DFT results

PET-OMat-S (machine-learned potential) predicts that IrCu2 (I4/mmm) has a formation enthalpy of 0.14 eV/atom. rev-vdW-DF2 predicts that Ti3AlC (Pm-3m) has a formation enthalpy of -0.64 eV/atom. r2SCAN gives SrAg2Ge2 (I4/mmm) a formation enthalpy of -0.37 eV/atom. MACE-MPA-0 (machine-learned potential) gives ScInAlN3 (P3m1) a formation enthalpy of -0.91 eV/atom. PBE gives SnCu2Sb (P-6m2) a formation enthalpy of -0.01 eV/atom. r2SCAN predicts that MoRhAl2 (P4/mmm) has a formation enthalpy of -0.54 eV/atom. LAK predicts that BaB2H2 (P-3m1) (remark: doubtful: it includes the strain energy of another functional's geometry) has a formation enthalpy of 0.08 eV/atom. PET-OMat-S (machine-learned potential) gives InGaNAs (R3m) a formation enthalpy of 0.18 eV/atom. r2SCAN predicts that palladium sulfide (P42/mmc) has a formation enthalpy of -0.47 eV/atom. Experimentally, PdS (P42/m) has a formation enthalpy of -75 kJ/mol. PET-OMAD-S (machine-learned potential) gives MoSi2-type HfPd2 a formation enthalpy of -0.81 eV/atom. PBEsol gives VZr2CN2 (P3m1) a formation enthalpy of -1.36 eV/atom. PBE gives Zr2RuC (P63/mmc) (remark: doubtful: it includes the strain energy of another functional's geometry) a formation enthalpy of -0.53 eV/atom. r2SCAN gives TiTaRu2 (P4/mmm) a formation enthalpy of -0.61 eV/atom. LAK gives Hg2ZnTe3 (I-4m2) a formation enthalpy of -0.21 eV/atom. PBE+D3(BJ) predicts that SrSn2Sb2 (P-3m1) (remark: doubtful: it includes the strain energy of another functional's geometry) has a formation enthalpy of -0.29 eV/atom. PBEsol gives VNbCS (R3m) a formation enthalpy of -0.82 eV/atom. optB88-vdW gives InAg2Sb (P-6m2) a formation enthalpy of 0.05 eV/atom. PET-MAD-S 1.6 (machine-learned potential) predicts that zeta′-Au5Sn has a formation enthalpy of 0.00 eV/atom. Experimentally, it has a formation enthalpy of -34.8 kJ/mol (ζ′, hcp). PBE predicts that Pt2Cu3 (P-3m1) (remark: doubtful: it includes the strain energy of another functional's geometry) has a formation enthalpy of 0.14 eV/atom. rev-vdW-DF2 predicts that δ-Pd2Al3 (P-3m1) has a formation enthalpy of -0.74 eV/atom. PBEsol gives W3Ni (Pm-3m) a formation enthalpy of 0.18 eV/atom. PBE predicts that Al3InP4 (P-43m) has a formation enthalpy of -0.53 eV/atom. LDA gives akimotoite (magnesium metasilicate) a formation enthalpy of -3.16 eV/atom. Experimentally, it has a formation enthalpy of -1486.6 kJ/mol, or -3.0815 eV/atom (ilmenite, 298.15 K). r2SCAN predicts that CsCl-type PdIn has a formation enthalpy of -0.57 eV/atom. In experiments on PdIn (Pm-3m), the formation enthalpy is -122.8 kJ/mol (powder, 320 K, liquid-tin solution calorimetry).